DFT results

TlCa6La5Ga18O6S36 in P1 by hybrid DFT (HSE06) -> calculated bandgap 1.42 eV
MgMn₂P₂ in P3̄m1, trigonal by hybrid DFT (HSE06) -> calculated bandgap 1.63 eV
thortveitite-type Cd₂V₂O₇ by hybrid DFT (HSE06) -> calculated bandgap 3.95 eV
Sn₂WO₅ in C2/m, monoclinic by hybrid DFT (HSE06) -> calculated bandgap 3.19 eV
Ru2TeS3 in R3 by hybrid DFT (HSE06) -> calculated bandgap 1.34 eV
YScRh₂Te₂ in Pmn2₁, orthorhombic by hybrid DFT (HSE06) -> calculated bandgap 0.00 eV
LaBiO₃ in C2/m, monoclinic by DFT (r2SCAN) -> calculated bandgap 1.80 eV
LaAgSe in P6₃/mmc, hexagonal by hybrid DFT (HSE06) -> calculated bandgap 0.00 eV
La₂AlO₃N in I4mm, tetragonal by DFT (r2SCAN) -> calculated bandgap 1.60 eV
orthorhombic LaInO₃ in Pnma, orthorhombic by hybrid DFT (HSE06) -> calculated bandgap 4.34 eV
Sb₂TeSe₂ in P2₁/c, monoclinic by r2SCAN+rVV10 -> calculated bandgap 0.90 eV
Ba₆Ti₄Nb₄O₁₉ in Cm, monoclinic by DFT (r2SCAN) -> calculated bandgap 0.00 eV
Sc₂Hf₃N₆ in C2/m, monoclinic by hybrid DFT (HSE06) -> calculated bandgap 1.40 eV
LiBeB5As in Cmce by hybrid DFT (HSE06) -> calculated bandgap 2.99 eV
Ba₂Sn in Pnma, orthorhombic by hybrid DFT (HSE06) -> calculated bandgap 0.37 eV
BSCl in P3m1 by hybrid DFT (HSE06) -> calculated bandgap 3.67 eV
Zr(BH₄)₂F₂ in Fmm2, orthorhombic by hybrid DFT (HSE06) -> calculated bandgap 5.97 eV
MoAlSi in P3₂12, trigonal by DFT (r2SCAN) -> calculated bandgap 0.00 eV
Zr₄N₅Te in P3̄m1, trigonal by DFT (r2SCAN) -> calculated bandgap 0.00 eV
W6AlGe in Pmma by DFT (r2SCAN) -> calculated bandgap 0.00 eV
ordered Mg₀.₈Zn₀.₂O in I4/m, tetragonal by hybrid DFT (HSE06) -> calculated bandgap 5.22 eV
MnAuTe₄ in P2/m, monoclinic by DFT (PBEsol) -> calculated bandgap 0.00 eV
α-MnAs in P63/mmc by DFT (r2SCAN) -> calculated bandgap 0.00 eV [observed: band gap = 0 eV (a metal, no gap)]
TiV4O12 in P213 by r2SCAN+U -> calculated bandgap 2.02 eV
SrCaBN₂Cl in R3m, rhombohedral by hybrid DFT (HSE06) -> calculated bandgap 3.90 eV
Li₃GdI₆ in C2/m, monoclinic by hybrid DFT (HSE06) -> calculated bandgap 3.83 eV
LiSn₄Se₈ in F4̄3m, cubic by DFT (r2SCAN) -> calculated bandgap 0.00 eV
Cs2NiTe2S in P1 by hybrid DFT (HSE06) -> calculated bandgap 1.77 eV
GdRuO₄ in C2/c, monoclinic by hybrid DFT (HSE06) -> calculated bandgap 2.20 eV
ordered RuSe₀.₂₅S₁.₇₅ in R3, rhombohedral by DFT (r2SCAN) -> calculated bandgap 0.80 eV
Ti₂TcFe in R3̄m, rhombohedral by DFT (r2SCAN) -> calculated bandgap 0.00 eV
Zn₂P₂O₇ in C2/c, monoclinic by hybrid DFT (HSE06) -> calculated bandgap 5.88 eV